DFT-LDA predicts that β-cristobalite silica [Fd$\bar{3}$m] (-1.2% uniaxial strain parallel to [111]) (remark: without LO-TO splitting) has a highest zone-center phonon of 1196 cm-1. When unstrained SiO2 (rutile (stishovite), P42/mnm) is measured, the highest zone-centre phonon is 967 cm⁻¹ (Raman scattering).

r2SCAN+rVV10 predicts that 1T-titanium diselenide (remark: without LO-TO splitting) has a highest zone-center phonon of 304 cm-1.

r2SCAN meta-GGA gives Ge$_3$Si [P3m1] ((0001) in-plane biaxial strain of +1.5%) (remark: without LO-TO splitting) a highest zone-center phonon of 400 cm-1.

rVV10 gives BaBrI [F$\bar{4}$3m] (remark: without LO-TO splitting) a highest zone-center phonon of 96 cm-1.

MACE-MPA-0 (machine-learned potential) predicts that ScLaSrO$_4$ [I4mm] (remark: without LO-TO splitting) has a highest zone-center phonon of 598 cm-1.

DFT (PBEsol) predicts that MoSi2-type Al$_2$Os ((001) in-plane biaxial strain of +1.6%) (remark: without LO-TO splitting) has a highest zone-center phonon of 462 cm-1.

DFT (PBE) predicts that GaBAsSb [R3m] (remark: without LO-TO splitting) has a highest zone-center phonon of 590 cm-1.

r2SCAN meta-GGA gives tantalum monoboride [Fm$\bar{3}$m] (remark: without LO-TO splitting) a highest zone-center phonon of 590 cm-1.

MACE-MPA-0 (machine-learned potential) predicts that Bi$_2$Co$_2$BaO [P4/mmm] (remark: without LO-TO splitting) has a highest zone-center phonon of 359 cm-1.

DFT-LDA predicts that ScInN2 [R-3m] (remark: without LO-TO splitting) has a highest zone-center phonon of 594 cm-1.

MACE-MPA-0 (machine-learned potential) predicts that TiSnAs2S2 [Imm2] (remark: without LO-TO splitting) has a highest zone-center phonon of 289 cm-1.

r2SCAN meta-GGA gives CdS [F-43m] (on the lattice of CdSe) (remark: without LO-TO splitting) a highest zone-center phonon of 176 cm-1. In the lab, CdS (F-43m) shows a highest zone-centre phonon of 246 cm⁻¹ (film, 4.1 nm, 100 K, in situ resonant Raman).

PET-MAD-S 1.6 (machine-learned potential) gives ScH$_2$F [P4/mmm] (remark: without LO-TO splitting) a highest zone-center phonon of 1396 cm-1.

PET-OMat-S (machine-learned potential) gives Al$_4$Ga$_4$N$_7$Sb [Cm] (remark: without LO-TO splitting) a highest zone-center phonon of 764 cm-1.

DFT (PBEsol) gives an isolated sheet of germanium monosulfide (remark: without LO-TO splitting) a highest zone-center phonon of 330 cm-1.

RPBE gives Ni2ZnGe [Fm-3m] (remark: without LO-TO splitting) a highest zone-center phonon of 213 cm-1.